Computed values

Al3In2As4Sb [R3m] by PET-OMAD-S (machine-learned potential) (remark: without LO-TO splitting) -> highest-frequency Γ mode without LO–TO splitting 359 1/cm
Hg5SSeTe3 [R3m], under uniaxial strain of -2% in the [0001] direction by Stillinger-Weber (force field) -> E_strain 2.028 meV per atom, uniaxial stress (tension positive) -1.051 GPa
CuCa2 [I4/mmm] by SCAN (remark: doubtful) -> D(E) averaged from about 0.2 eV below to about 0.2 eV above E_F 0.856 states/eV per atom
Ga4SiGe3P4 [Cm] by HSE06 -> calculated E_g 1.38 eV
LuSi2NbO8 [I-4] by r2SCAN+rVV10 -> cell volume per atom 9.7 Å³/atom
ordered ScMg0.5Zn0.5 [P4/mmm], in the Sc2AgZn lattice by PBEsol -> product of resistivity and electron mean free path in the ab plane 11.20 10⁻¹⁶ Ω m², ρλ figure of merit for c-axis transport 12.65 10⁻¹⁶ Ω m²
ordered Zr0.5Ti0.5Cl3 [Fm-3m] by SevenNet-l3i5 (machine-learned potential) (remark: not the ground state) -> cell volume per atom 30.8 Å³/atom
rutile-type IrO2 by rev-vdW-DF2 -> D(E) averaged from about 0.2 eV below to about 0.2 eV above E_F 0.483 states/eV per atom
Ru2HfSi [Fm-3m] by MS-B86bl -> calculated direct gap E_g,dir 0.564 eV
Hg2CdSTe2 [C222] by r2SCAN -> cell volume per atom 28.7 Å³/atom
BiFrBr6 [R-3], +1.5% isotropic strain within the (11-20) plane by r2SCAN -> calculated E_g 0.39 eV
TlLi5O4 [P2/m] by DD-r2SCANH -> calculated E_g 4.35 eV
NiAs-type MgSe [P63/mmc] by PBEsol -> total (electronic + ionic) dielectric constant 15.3
c-BP, under uniaxial strain of -1.2% in the [001] direction by BLYP -> cell volume per atom 12.1 Å³/atom [expt.: unstrained BP (F-43m): volume = 11.68 Å³/atom (diffraction)]
BiAgOSe [P4/nmm], -3% isotropic strain within the (110) plane by PBEsol (remark: without LO-TO splitting) -> highest-frequency Γ mode without LO–TO splitting 437 1/cm
LiNaK2SSe [Pmm2] by r2SCAN -> conduction-band effective mass 0.31 m_e
Cd2Zn3SSe4 [R3m] by r2SCAN -> minimum optical phonon frequency ω_min at the Γ point (imaginary modes negative) 28.17 1/cm, average lattice thermal conductivity at 300 K 6.574 W m-1 K-1, in-plane (⊥ c) lattice thermal conductivity at 300 K 7.393 W m-1 K-1, average lattice thermal conductivity of the isotopically pure crystal at 300 K 6.795 W m-1 K-1
Mg2ZnN2 [C2/m] by r2SCAN+rVV10 -> conduction-band effective mass 0.21 m_e
TaSe2 [R-3m], under uniaxial strain of -0.75% in the [11-20] direction by HSE06+D3(BJ) -> cell volume per atom 20.6 Å³/atom [expt.: unstrained TaSe2 (P63/mmc): volume = 21.75 Å³/atom (diffraction)]
BeCd3Se2Te2 [Cmm2] by HSE06 -> calculated E_g 1.76 eV
In2AgZnZr2 [P-6m2] by HSE06 -> cell volume per atom 20.1 Å³/atom
AgK2Rb3Sb2 [R-3m] by r2SCAN -> cell volume per atom 39.3 Å³/atom
YSeF [P4/nmm] by rev-vdW-DF2 -> cell volume per atom 17.7 Å³/atom [expt.: YSeF (Pnma): volume = 21.28 Å³/atom (diffraction)]
SnZrSr2O6 [C2/m] by HSE06 -> calculated direct gap E_g,dir 5.785 eV
Zn4BeMgSe2Te4 [Cm] by r2SCAN+D3(BJ)+SOC -> conduction-band effective mass 0.16 m_e
RbLaAu2Br6 [R3] by HSEsol -> calculated E_g 1.07 eV
Ta2C [P-31m] by PET-OMAD-S (machine-learned potential) -> cell volume per atom 13.6 Å³/atom [expt.: Ta2C (P-3m1): volume = 13.77 Å³/atom (293 K, diffraction)]
AgAl3As2Se2 [P-4m2] by PET-OMAD-S (machine-learned potential) -> minimum optical phonon frequency ω_min at the Γ point (imaginary modes negative) 45.59 1/cm, average lattice thermal conductivity at 300 K 3.310 W m-1 K-1, in-plane (⊥ c) lattice thermal conductivity at 300 K 4.346 W m-1 K-1, c-axis lattice thermal conductivity at 300 K 1.238 W m-1 K-1, average lattice thermal conductivity of the isotopically pure crystal at 300 K 3.335 W m-1 K-1
Cd5SSe3Te [R3m] by SevenNet-l3i5 (machine-learned potential) -> G_VRH 13.52 GPa, Hill-averaged Young's modulus 36.70 GPa, single-crystal elastic constant C11 64.34 GPa, single-crystal elastic constant C12 33.98 GPa, single-crystal elastic constant C13 29.85 GPa, single-crystal elastic constant C33 70.41 GPa
Ba2SbH [P4/nmm] by PET-MAD-S 1.6 (machine-learned potential) -> formation energy per atom -1.12 eV per atom
L12 Au3Ni [Pm-3m] by WC (remark: doubtful) -> Fermi-surface average of v_F 4.335 10⁵ m/s
KMg4P3 [R-3m] by PBEsol -> formation energy per atom -0.64 eV per atom